Compound  Symmetry  Method  MLIP-predicted CLTE at room temperature, averaged over the three axes [10⁻⁶/K]  Linear thermal expansivity α averaged over 300–1000 K with a machine-learned force field [10⁻⁶/K]  Mean Grüneisen constant at room temperature using a machine-learned force field  MLIP-predicted isochoric thermal pressure coefficient at room temperature [MPa/K]  experiment
NaAlSi3O8  P-1  a learned potential, quasi-harmonic to first order, on a structure that the potential relaxed and DFT didn't  7.96  9.5  0.67  1.38  linear thermal expansion coefficient 9.63 10⁻⁶/K (295 K)